{"formula": "Ti₂AgAl₃", "sg": "Cmmm", "xc": "HSE06", "formation energy from the elements [eV per atom]": -0.36}
{"formula": "WTiRuNi", "sg": "Pmmm", "xc": "HSE06", "formation energy from the elements [eV per atom]": -0.12}
{"formula": "YScZnIn", "sg": "F-43m", "case": "same cell size and shape as YScAgIn", "xc": "TPSS", "N(E) within ~0.2 eV of E_F [states/eV per atom]": 0.785, "average Fermi velocity [10⁵ m/s]": 2.874}
{"formula": "CuIn₂PSe₂", "sg": "I-4m2", "xc": "SCAN+rVV10", "mean atomic volume [Å^3/atom]": 24.5}
{"formula": "SrAuZn2Sn", "sg": "I4mm", "xc": "WC", "N(E) within ~0.2 eV of E_F [states/eV per atom]": 0.370}
{"formula": "MgZn₃Zr₄Rh₄", "sg": "I4mm", "case": "-2.4% strain along the [001] axis, no transverse cell relaxation", "xc": "r2SCAN", "N(E) within ~0.4 eV of E_F [states/eV per atom]": 0.568, "energy difference ΔE with respect to the unstrained lattice [meV per atom]": 6.341, "uniaxial tensile stress (negative in compression) [GPa]": -5.285}
{"formula": "Li4NCl", "sg": "R-3m", "case": "+1% biaxial strain in the (0001) plane, other dimensions held", "xc": "rev-vdW-DF2", "energy difference ΔE with respect to the unstrained lattice [meV per atom]": 0.870, "mean in-plane normal stress in the tension-positive convention [GPa]": 1.058}
{"formula": "Rb3KI4", "sg": "Cmmm", "case": "-3% biaxial strain in the (001) plane", "xc": "r²SCAN+D3(BJ)-ATM", "energy difference ΔE with respect to the unstrained lattice [meV per atom]": 6.402, "mean in-plane normal stress in the tension-positive convention [GPa]": -0.751}
{"formula": "NiPtAl₂", "sg": "P4/mmm", "case": "same cell size and shape as RuPtAl₂", "xc": "r2SCAN", "N(E) within ~0.2 eV of E_F [states/eV per atom]": 0.388, "average Fermi velocity [10⁵ m/s]": 7.270, "largest local magnetic moment (spin contribution) [μB]": 0.000}
{"formula": "LaLuCo₂Si₂", "sg": "Imma", "case": "-1.2% uniaxial deformation along [100]", "xc": "PET-OMat-S (machine-learned potential)", "remark": "doubtful: it relaxed to a cell whose proportions differ from the given one's by over 8%; without LO-TO splitting", "highest-frequency Γ mode without LO–TO splitting [cm⁻¹]": 367}
{"formula": "Ta₂Se", "sg": "P4/nmm", "case": "+2% isotropic strain within the (001) plane", "xc": "LDA", "mean atomic volume [Å^3/atom]": 18.3, "lab value": "unstrained Ta2Se (P4/nmm): volume = 18.67 Å³/atom (diffraction)"}
{"formula": "Sr₂Ca₂Bi₂S", "sg": "I4/mmm", "xc": "PBEsol", "theoretical direct band gap [eV]": 0.722}
{"formula": "VNi", "sg": "P4/mmm", "xc": "LDA", "lowest ω_opt(Γ) (< 0 if imaginary) [cm⁻¹]": 209.0}
{"formula": "Fr₆H₂BrCl₃", "sg": "Cm", "xc": "PBEsol", "lowest ω_opt(Γ) (< 0 if imaginary) [cm⁻¹]": 21.37, "average high-frequency dielectric constant": 2.898, "static refractive index n(0) averaged over directions": 1.702}
{"formula": "Pd4Ag3", "sg": "I4/mmm", "xc": "r2SCAN", "mean atomic volume [Å^3/atom]": 15.8}
{"formula": "Ca2BiSb2", "sg": "Immm", "case": "-2.4% biaxial strain in the (100) plane", "xc": "HSE06", "theoretical band gap [eV]": 0.00}
{"formula": "CuAl2-type Ta₂Ni", "case": "-3% isotropic strain within the (001) plane", "xc": "r2SCAN", "mean atomic volume [Å^3/atom]": 14.9, "lab value": "unstrained Ta2Ni (I4/mcm): volume = 15.55 Å³/atom (diffraction)"}
{"formula": "Ni3In2Se2", "sg": "R-3m", "case": "-2.25% biaxial strain in the (11-20) plane, other dimensions held", "xc": "r2SCAN", "lowest ω_opt(Γ) (< 0 if imaginary) [cm⁻¹]": 85.45}
{"formula": "AgMnO₂", "sg": "P2/c", "xc": "r2SCAN", "total magnetic moment per atom [Bohr magnetons per atom]": 0.13}
{"formula": "CsRb₂KH₄", "sg": "P4/mmm", "case": "-4.5% isotropic strain within the (001) plane", "xc": "DD-RSH-CAM", "theoretical direct band gap [eV]": 4.833}
{"formula": "Ta5NbN10", "sg": "Amm2", "xc": "HSE06", "highest phonon frequency at q = 0 for the cell used in the calculation [cm⁻¹]": 903.0, "mixing energy relative to Ta₃N₅ and Nb₃N₅ in the Cmcm structure [meV per atom]": 2.431}
{"formula": "ScIr3C", "sg": "Pm-3m", "xc": "PBEsol", "Poisson's ratio (Voigt–Reuss–Hill average)": 0.364, "isotropic aggregate V_P [km/s]": 5.040, "transverse elastic wave velocity in the polycrystal [km/s]": 2.334, "Debye temperature (elastic) [K]": 326.7}
{"formula": "Pb₄SnS₄Se", "sg": "R-3m", "xc": "BLYP+SOC", "remark": "doubtful: it includes the strain energy of another functional's geometry", "formation energy from the elements [eV per atom]": -0.44}
{"formula": "SrSiO3", "sg": "Pm-3m", "case": "at 10 GPa", "xc": "PBEsol", "ε_s": 16.0, "lab value": "SrSiO3 (C2/c) at ambient pressure: static permittivity = 7 (approximate value)"}
{"formula": "Ga4N3Sb", "sg": "Pm", "xc": "LDA", "formation energy from the elements [eV per atom]": -0.27}
{"formula": "rhombohedral lanthanum aluminum oxide", "case": "+2.4% uniaxial deformation along [1-100]", "xc": "r2SCAN", "lowest ω_opt(Γ) (< 0 if imaginary) [cm⁻¹]": 46.63, "direction-averaged lattice contribution to the thermal conductivity at 300 K [W/m-K]": 9.642, "κ_L (⊥ c, 300 K) [W/m-K]": 9.183, "c-axis κ_lat at 300 K [W/m-K]": 10.56, "average lattice thermal conductivity of the isotopically pure crystal at 300 K [W/m-K]": 9.649, "lab value": "unstrained LaAlO3 (R-3c): thermal conductivity = 9 W/(m K) (295 K), thermal conductivity = 0.32 W/(cm K) (single crystal, substrate at superconducting YBCO bolometer operating temperature)"}
{"formula": "GaBP2", "sg": "R3m", "case": "+1.5% biaxial strain in the (10-10) plane", "xc": "HSE06", "theoretical direct band gap [eV]": 1.965}
{"formula": "PbMgSSe", "sg": "C2/m", "xc": "LDA", "remark": "doubtful", "electron effective mass m* [m₀]": 0.30}
{"formula": "KLaS2", "sg": "R-3m", "case": "-1.5% uniaxial strain along [1-100]", "xc": "HSE06", "lowest ω_opt(Γ) (< 0 if imaginary) [cm⁻¹]": 90.80}
{"formula": "TaV₃Pt₄Al₄", "sg": "P-43m", "xc": "PBEsol", "bulk modulus B [GPa]": 173}
{"formula": "Ti₃Ni₂Au₃", "sg": "P-62m", "xc": "optPBE-vdW", "mean atomic volume [Å^3/atom]": 15.7}
{"formula": "Cs₂MgPbS₄", "sg": "I-42m", "xc": "PBEsol+D3", "bulk modulus B [GPa]": 26}